DFT results

## Zn$_5$Pd [#189]
HSE06 hybrid DFT results
remark: doubtful: it includes the strain energy of another functional's geometry
E$_{form}$: -0.29 eV atom⁻¹

## AuV$_2$ [#69]
PET-OMat-S (machine-learned potential) results
G$_H$: 43.11 GPa
Young's modulus (Voigt–Reuss–Hill average): 119.1 GPa
ν$_H$: 0.382
polycrystalline longitudinal sound velocity: 4.503 km/s
isotropic aggregate V$_S$: 1.971 km/s
Debye temperature from elastic wave velocities: 269.2 K

## TaSSe [R3m], sheet, 1 layer
PET-OMat-S (machine-learned potential) results
remark: doubtful: it includes the strain energy of another functional's geometry
E$_{form}$: -0.94 eV atom⁻¹

## CuMg$_2$Ca$_2$P$_3$ [#194]
RS-DDH results
calculated maximum gap around the Fermi energy: 1.123 eV
calculated energy separation between the highest filled and lowest empty states: 1.123 eV

## Al$_2$Ga$_4$Ca$_3$ [#12], (010) surface, thickness t = 4.4 Å
HSE06 hybrid DFT results
electronic density of states near the Fermi level (within about 0.2 eV): 0.550 states/eV per atom

## WRu2Zn [P4/mmm]
DFT (PBEsol) results
remark: without LO-TO splitting
ω$_{max}$(Γ): 221 cm-1

## Ni$_3$Pt$_3$Hf$_2$ [#194], $\mathrm{Ti_{Hf}}$ (site 2 of 2), 1 out of 12
HSE06 hybrid DFT results
electronic density of states near the Fermi level (within about 0.4 eV): 0.123 states/eV per atom

## GaZr$_4$Si [#97], $\mathrm{Li_{Ga}}$, 1 out of 4
HSE06 hybrid DFT results
ΔE$_{sub}$: 2.53 eV

## AgCu6In [P-6m2], Mn substituting for Cu (site 1 of 2), 1 in 18
SevenNet-l3i5 (machine-learned potential) results
ΔE$_{sub}$: 0.49 eV

## AlRh$_2$Sc$_3$ [#123], (110) surface, thickness t = 9.1 Å
HISS results
calculated energy band gap: 0.00 eV

## HoPdBi [F-43m], neutral Pd vacancy, 24-atom cell
DFT (PBEsol) results
average outward movement of the atoms coordinating the defect site: -0.063 Å
largest displacement of a host atom: 0.149 Å

## Ga$_4$Au$_2$ReMn [#12]
DFT (PBEsol) results
volumetric mass density: 12.14 g/cm^3
average nearest-neighbor distance: 2.561 Å
cell parameter a: 12.97 Å
cell parameter along the b axis: 5.673 Å
unit-cell edge length c: 9.366 Å
lattice angle β of the conventional cell: 133.5 °

## GaZnMn$_4$C$_2$ [#187], (11-20) surface, thickness t = 5.7 Å
HSE06 hybrid DFT results
magnetic moment: 1.53 μB/atom

## AgNiCo$_2$ [#139]
r2SCAN meta-GGA results
lowest Γ-point phonon frequency excluding acoustic modes (imaginary reported as negative): 103.3 cm-1

## In$_3$AsS$_2$ [#71]
r2SCAN meta-GGA results
electronic density of states near the Fermi level (within about 0.2 eV): 0.251 states/eV per atom

## GeSbTe$_3$ [#11]
rVV10 results
E$_{form}$: -0.07 eV atom⁻¹

## HfCaSb$_2$ [#166]
DFT (PBEsol) results
mean atomic volume: 26.9 Å³/atom

## InPt$_2$Mg [#139], (100) surface, thickness t = 10.4 Å
r2SCAN+rVV10 results
electronic density of states near the Fermi level (within about 0.2 eV): 0.386 states/eV per atom

## ScMnCo2C [P2/m], neutral C vacancy, 30-atom cell
DFT (PBEsol) results
electronic density of states near the Fermi level (within about 0.4 eV): 0.748 states/eV per atom
spin polarisation near the Fermi level: -39.48 %
total spin magnetic moment of the cell: 15.58 μ_B
largest local magnetic moment (spin contribution): 2.213 μ_B

## InSiCN [#156]
MACE-MPA-0+D3(BJ) (machine-learned potential) results
elastic modulus C$_{44}$: 58.09 GPa
ν$_H$: 0.295
polycrystalline longitudinal sound velocity: 6.988 km/s
isotropic aggregate V$_S$: 3.767 km/s
Debye temperature from elastic wave velocities: 539.8 K

## Bi$_2$HgHf$_6$ [#189]
PET-OMAD-S (machine-learned potential) results
mean atomic volume: 22.0 Å³/atom

## Sb$_2$Se$_3$ [#11], (010) surface, thickness t = 4.0 Å
SOGGA results
IP: 5.26 eV
experimental value: Sb2Se3 (orthorhombic, Pbnm setting, Pnma): ionisation energy 5.13 eV ((100) face, XPS valence band edge and secondary electron cut-off)

## PdGdKO$_3$ [#12], neutral $\mathrm{V_{Gd}}$, 36-atom supercell
r2SCAN meta-GGA results
remark: doubtful
total spin magnetic moment of the cell: 35.29 μ_B
largest local magnetic moment (spin contribution): 6.747 μ_B

## Sc2AuAg3 [P4mm]
r2SCAN+SOC results
electronic density of states near the Fermi level (within about 0.4 eV): 0.372 states/eV per atom